Calculated properties

Within PET-OMAD, Reuss's bound at 300 K, on a structure that the potential relaxed and DFT didn't, scheelite-type PbWO4 (I4_1/a) is found to have a B_0 of 65 GPa. When it is measured, the bulk modulus is 64 GPa (scheelite, 298 K, isothermal, K' fixed at 4, high-pressure X-ray diffraction).
Within r2SCAN, rock-salt TiN (Fm-3m) is found to have a cell volume per atom of 9 Å3/atom. As measured, it has a volume of 9.51 Å³/atom (diffraction).
Rh2FeSn (I4/mmm) was studied in OFR2, where its net spin moment equals 1.0 Bohr magnetons per atom. Measurements on it find a saturation moment per atom of 0.925 μB.
zinc telluride (ZnTe) (F-43m) was studied in HSE06, where its ΔH_f equals -0.6 eV per atom. Experimentally, it has a formation enthalpy of -119 kJ/mol, or -0.618 eV per atom (at 298 K).
fluorapatite (Ca5(PO4)3F) was studied in vdW-DF2, where its ΔH_f equals -3.2 eV per atom. Measurements on it find a formation enthalpy of -1640.7 kcal/mol (fluoroapatite, 298 K, oxide melt calorimetry).
barium manganese antimonide (BaMn2Sb2) (I4/mmm) was studied in r²SCAN+rVV10, where its lattice constant a equals 4.396 Å and its c equals 14.269 Å. Experiment gives it a = 4.397, c = 14.33 Å (tetragonal ThCr2Si2-type, single crystal, 300 K, single-crystal XRD).
delta-AlO(OH) (Pmn2_1) was studied in LAK, where its ΔH_f equals -2.5 eV per atom. Measurements on Al2O3(H2O) (boehmite, Cmcm) find a formation enthalpy of -1974.8 kJ/mol (298 K).
rhombohedral Sb2Te3 (R-3m) was studied in HSE06+D3, where its lattice constant a equals 4.202 Å and its c equals 29.849 Å. In experiments on it, a = 4.252 Å (trigonal).
Laves phase CsBi2 (Fd-3m) was studied in optB86b-vdW, where its ΔH_f equals -0.4 eV per atom.
Within PBE, AlOCl (Pmmn) is found to have a ΔH_f of -2.4 eV per atom. In experiments on it, the formation enthalpy is -794.8 kJ/mol, or -2.746 eV/atom (powder, 298 K, solution calorimetry).
rock-salt RbCl (Fm-3m) was studied in HSE06, where its computed band gap E_g equals 6.2 eV. Experiment gives it a band gap of 8.3 eV.
BaPd(IO3)4 (P1) was studied in HSEsol, where its lattice constant a equals 5.770 Å, its unit-cell parameter b equals 7.262 Å, its c equals 7.940 Å, its lattice angle α equals 105.19 °, its β equals 93.90 ° and its unit cell angle ∠(a, b) equals 112.90 °.
Within LDA, NbFeSb half-Heusler is found to have a longitudinal sound velocity of 5.91 km s⁻¹, a shear-wave speed of 3.17 km s⁻¹ and a Debye temperature of 410 K. Measurements on it find a Debye temperature of 375 K (polycrystal, calorimetric, C/T vs T² fit below 11 K).
cubic Y2O3 (Ia-3) was studied in r2SCAN, where its E_coh equals 7.22 eV per atom. Experimentally, Y2O3 (Ia-3) has a cohesive energy of 7.21 eV per atom (with the zero-point motion left in, extrapolated to 0 K, from enthalpies of formation and atomisation).
Within B3LYP, kamiokite (Fe2Mo3O8) (at the r2SCAN+U geometry) is found to have a computed direct gap E_g^dir of 2.27 eV. In experiments on Fe2Mo3O8 (P63mc), the optical gap is 1.0 eV (taken as a direct gap, at room temperature, from a Tauc plot of absorption, on a single crystal).
lanthanum nickel oxide (LaNiO2) (P4/mmm) was studied in BLYP, where its ΔH_f equals -2.3 eV per atom.
L12 FeNi3 was studied in PBE+D3, where its B_0 equals 213 GPa.
Within RPBE, Bi2ZnB2O7 (Pba2) is found to have a C33 of 144 GPa, a C44 of 42.3 GPa and a C66 of 41.6 GPa.
terbium indium oxide (TbInO3) (P6_3cm) was studied in r²SCAN0, where its cell volume per atom equals 14 Å3/atom. Experiment gives TbInO3 (P63cm) a volume of 14.14 Å³/atom (273 K, diffraction).
niobium bromide (NbBr5) (P-1) (r2SCAN+rVV10 optimized structure) was studied in LC-ωPBE, where its computed direct gap E_g^dir equals 7.35 eV.
LiSrBO3 (P21/c) was studied in r²SCAN+rVV10, where its lattice constant a equals 6.274 Å, its unit-cell parameter b equals 6.782 Å, its c equals 7.410 Å and its β equals 120.45 °. In the lab, LiSrBO3 (P21/c) shows a = 6.476, b = 6.684 Å (diffraction, on the paper's own axes).
tetragonal NaBH4 (P4_2/nmc) was studied in PBE0, where its cell volume per atom equals 9 Å3/atom.
hexagonal ReB2 was studied in r²SCAN0, where its cell volume per atom equals 9 Å3/atom. Measurements on it find a volume of 9.08 Å³/atom (diffraction).
Within HSE06, cristobalite-type BPO4 is found to have a computed band gap E_g of 9.5 eV.